First-principles data

Q: What does r2SCAN give for LiSrBr$_3$ (R3c)?
A: The E$_{form}$ is -2.12 eV/atom.

Q: What does r2SCAN+rVV10 give for zinc phosphorus trisulfide (C2/m)?
A: The E$_{form}$ is -0.53 eV/atom.

Q: What does r2SCAN give for Li5Ti3Ge2B5O20 (P1)?
A: The E$_{form}$ is -2.59 eV/atom.

Q: What does r2SCAN+rVV10 give for Ba2HgO3 (R-3m)?
A: The E$_{form}$ is -2.13 eV/atom.

Task: estimate the r2SCAN+rVV10 result for CaMg$_2$Sb$_2$ (P$\bar{3}$m1).
Answer: E$_{form}$ -0.88 eV/atom

Q: What does r2SCAN give for Y$_2$HfN$_3$ (Immm)?
A: The E$_{form}$ is -1.96 eV/atom.

Task: estimate the r2SCAN result for Ca3Pd2Zn4Ga5 (Immm).
Answer: E$_{form}$ -0.52 eV/atom

Q: What does r2SCAN+rVV10 give for Rb$_5$Ag$_3$Cr$_4$O$_{16}$ (P$\bar{3}$m1)?
A: The E$_{form}$ is -1.78 eV/atom.

Task: estimate the r2SCAN+rVV10 result for YBi$_2$Se$_4$Cl (C2/m).
Answer: E$_{form}$ -1.10 eV/atom

Task: estimate the r2SCAN result for NaHfRuH6 (F-43m).
Answer: E$_{form}$ -0.29 eV/atom

Q: What does r2SCAN give for Ta$_6$BeSn$_2$ (P$\bar{6}$2m)?
A: The E$_{form}$ is -0.10 eV/atom.

Task: estimate the PBEsol result for KBa4Zn2Al3Bi (P-6m2).
Answer: E$_{form}$ -0.36 eV/atom

Q: What does r2SCAN give for AgZnAuI$_4$ (I$\bar{4}$)?
A: The E$_{form}$ is -0.37 eV/atom.

Task: estimate the r2SCAN+rVV10 result for NaCuTe2 (P4/nmm).
Answer: E$_{form}$ -0.44 eV/atom

Task: estimate the r2SCAN result for PtSiS (P21/c).
Answer: E$_{form}$ -0.81 eV/atom

Task: estimate the vdW-DF3-opt2 result for PbBi$_2$CdO$_6$ (R$\bar{3}$).
Answer: E$_{form}$ -1.17 eV/atom

Q: What does HSE06+D3 give for YSbBr6 (P312)?
A: The E$_{form}$ is -1.35 eV/atom.

Task: estimate the r2SCAN result for ReTc2C (P-6m2).
Answer: E$_{form}$ -0.06 eV/atom

Q: What does HSE06+D3 give for beta-SnS (Cmcm)?
A: The E$_{form}$ is -0.52 eV/atom.
In experiments on SnS (Pnma), the formation enthalpy is -100 kJ/mol (298 K).

Q: What does r2SCAN give for Rb$_3$Co$_2$H$_9$ (P$\bar{3}$m1)?
A: The E$_{form}$ is -0.13 eV/atom.

Task: estimate the r2SCAN result for Rh$_2$PbBi (P$\bar{6}$m2).
Answer: E$_{form}$ -0.18 eV/atom

Q: What does r2SCAN give for K$_4$Ge$_2$SiTe$_6$ (P1)?
A: The E$_{form}$ is -0.71 eV/atom.

Q: What does r2SCAN give for RaSn2P2 (P42mc)?
A: The E$_{form}$ is -0.53 eV/atom.

Q: What does r2SCAN+rVV10 give for Sb$_2$Po$_2$Te (P$\bar{3}$m1)?
A: The E$_{form}$ is -0.08 eV/atom.

Task: estimate the PBEsol result for YRu2Si2 (I4/mmm).
Answer: E$_{form}$ -0.93 eV/atom

Task: estimate the r2SCAN result for Bi$_2$Te (P$\bar{3}$m1).
Answer: E$_{form}$ -0.15 eV/atom

Q: What does r2SCAN+rVV10 give for Ra3PbO (Pm-3m)?
A: The E$_{form}$ is -1.45 eV/atom.

Task: estimate the r2SCAN+rVV10 result for PdIn (P6/mmm).
Answer: E$_{form}$ -0.54 eV/atom
Experiment gives PdIn (Pm-3m) a formation enthalpy of -122.8 kJ/mol (powder, 320 K, liquid-tin solution calorimetry).

Q: What does r2SCAN+rVV10 give for NaAgTe6 (Cmmm)?
A: The E$_{form}$ is -0.21 eV/atom.

Q: What does r2SCAN give for Na3CuSn2S6 (P63)?
A: The E$_{form}$ is -0.83 eV/atom.

Q: What does r2SCAN give for Gd$_2$Re$_2$B$_2$C (C2/m)?
A: The E$_{form}$ is -0.45 eV/atom.

Task: estimate the r2SCAN+rVV10 result for Ca$_2$PtAuAs$_2$ (P$\bar{6}$m2).
Answer: E$_{form}$ -1.04 eV/atom